Crystal & Space group & Case & lab value & Theory & Remark & Result \\
\hline
D022 TaPt3 & I4/mmm & - & - & Meep, on r2SCAN & - & wire-grid PER at 365 nm 47.3 dB; optical transmission through the wire-grid polarizer (WGP) at 365 nm 60 % \\
Cu2Fe2O13Sr2Y4 & C2/c, monoclinic & - & - & r2SCAN+U & - & ρ_calc 5.53 g/cm³; energy relative to competing phases 6 meV/atom \\
lithium copper telluride LiCuTe & R-3m, rhombohedral & - & - & r2SCAN+D4 & - & net magnetic moment μ 0.00 μB per atom \\
hafnium oxide HfO2 & Pbca, orthorhombic & - & HfO2 (P21/c): Debye temperature 484 K (polycrystal, from elastic constants, from sonic-resonance elastic moduli) & r2SCAN, from the elastic constants & - & compressional wave speed in the polycrystal 6.03 km/s; shear-wave speed in the polycrystal 3.26 km/s; Debye characteristic temperature from elastic data 476 K \\
GeMgN4TiZn & I-4, tetragonal & (101) slab & - & r2SCAN meta-GGA & may be polar & γ_surf 2.32 J/m^2 \\
cesium copper oxide CsCu3O2 & P-3m1, trigonal & temperature: 900, bands: hse06, carriers: electrons, doping: 19 & - & phonons at Γ and the response to a field (r2SCAN+U) & - & static permittivity entered in the AMSET transport calculation 7.7; effective polar phonon energy 11 meV \\
As2GeKMn4 & P4/mmm, tetragonal & - & - & r2SCAN meta-GGA & - & E_f -0.44 eV atom⁻¹ \\
tetragonal scheelite BiO4V & I4_1/a, tetragonal & - & BiO4V (Pbcn): volume 13.51 Å³/atom (diffraction) & r2SCAN+rVV10 & - & average volume per atom 12.6 Å³/atom \\
Li2HgSnSe4 & I-4 & temperature: 300 & - & Boltzmann equation in PET-MAD, on a structure that the potential relaxed and DFT didn't & - & MLIP-BTE fraction of phonon thermal conductivity arising from intermode tunneling at 300 K 3.19 %; four-phonon scattering rate normalized to the total rate for heat-carrying phonons at 300 K (BTE with MLP force constants) 21.1 %; cutoff MFP giving half of the total lattice thermal conductivity at 300 K by the BTE with a machine-learned force field 121.1 nm; κ_lat (a axis, 300 K, MLIP-BTE) 1.76 W/m-K; b-axis lattice thermal conductivity at 300 K (machine-learned interatomic potential, phonon BTE) 1.76 W/m-K; κ_L along c at 300 K (MLIP-BTE) 1.57 W/m-K \\
As2GeSe4 & R-3m, rhombohedral & - & - & r2SCAN+rVV10 & - & net magnetic moment μ 0.00 μB per atom \\
gadolinium manganese iridium boride Gd2MnIrB4 & P2_1/m, monoclinic & - & - & r2SCAN+rVV10 & - & E_f -0.61 eV atom⁻¹ \\
HfSiO4 & P6422 & - & HfSiO4 (hafnon, zircon type, I41/amd): density 7 g/cm³ & PBE0 & - & calculated direct gap E_g^dir 7.11 eV; ρ_calc 3.98 g/cm³; energy relative to competing phases 175 meV/atom \\
tantalum iridium silicide Ta3Ir2Si3 & Cmcm, orthorhombic & - & - & a learned potential, quasi-harmonic to first order, on a structure that the potential relaxed and DFT didn't & - & coefficient of linear thermal expansion parallel to c at 300 K (machine learning force field) 7.6 ×10⁻⁶ K⁻¹ \\
cobalt nitride CoN & F-43m, cubic & - & - & r2SCAN+DMFT at 600 K, paramagnetic, with an assumed rate for phonons & with mostly assumed scattering & electrical resistivity at 600 K from dynamical mean-field theory 15 micro-ohm cm; thermopower at 600 K from DMFT -17 uV/K \\
CsNaY2In(O2)F9 & Amm2 & - & - & the Bethe-Salpeter equation for an X-ray absorption spectrum (on r2SCAN's bands) & - & BSE absorption cross-section at the first O K-edge peak 6.07 Mb \\
AgMg2InS4 & Cmmm & - & - & r2SCAN+rVV10 & - & average volume per atom 18.7 Å³/atom \\
Cs2Rb2S3Te3 & P1, triclinic & (-111) slab & - & r2SCAN+rVV10 & - & γ_surf 0.28 J/m^2 \\
Na2S3 & Cm & - & Na2S3 (phase not stated): formation enthalpy -103.4 kcal/mol, or -0.8968 eV/atom (298 K) & r2SCAN+rVV10 & - & E_f -0.81 eV atom⁻¹ \\
strontium cadmium oxide SrCdO2 & Pnma, orthorhombic & - & - & r2SCAN meta-GGA & - & rigidity modulus 50 GPa; Young's modulus 129 GPa \\
iron tungsten oxide Fe2WO6 & P4_2/mnm, tetragonal & - & - & derived from displacements and Berry phases for the dielectric response (r2SCAN+U) & - & lowest polar transverse optical phonon frequency ω_TO 44 1/cm \\
Hf-Nb-Tc compound Hf2NbTc & Fm-3m, cubic & - & - & a learned potential, on a structure that the potential relaxed and DFT didn't & - & mean atomic volume of the structure optimised with a machine-learned potential and not with DFT 18.33 Å³/atom; MLFF formation energy E_form of the MLFF-optimised structure without DFT re-optimisation -0.088 eV atom⁻¹; MLIP energy above competing phases (MLIP-relaxed structure, no DFT relaxation) 174 meV/atom \\
lutetium tungsten boride LuWB4 & Pbam, orthorhombic & - & - & HSE06 hybrid DFT & - & calculated bandgap 0.43 eV \\
tantalum rhenium telluride TaRe5Te8 & P1, triclinic & temperature: 600, bands: hse06, carriers: holes, doping: 19 & - & phonons at Γ and the response to a field (r2SCAN+rVV10) & - & static permittivity entered in the AMSET transport calculation 16.5; effective polar phonon energy 19 meV \\
antifluorite Li2Te & Fm-3m, cubic & temperature: 300, grain: 20 & - & HSE06 hybrid DFT & - & BTE-calculated κ_latt in the direction of easiest heat flow at 300 K (DFT-HSE06) 8.77 W/m-K; isotropic average of κ_l at 300 K in the absence of isotopic disorder (HSE06 Boltzmann transport calculation) 9.49 W/m-K; proportion of heat-carrying phonon scattering due to 4-phonon interactions at 300 K (Peierls-Boltzmann equation, HSE06 hybrid functional) 15.0 %; phonon MFP at 50% of cumulative κ_L at 300 K from the HSE06 Boltzmann transport equation 36.6 nm; phonon thermal conductivity along a at 300 K from the BTE with HSE06 force constants 8.77 W/m-K; b-axis lattice thermal conductivity at 300 K (HSE06, phonon BTE) 8.77 W/m-K \\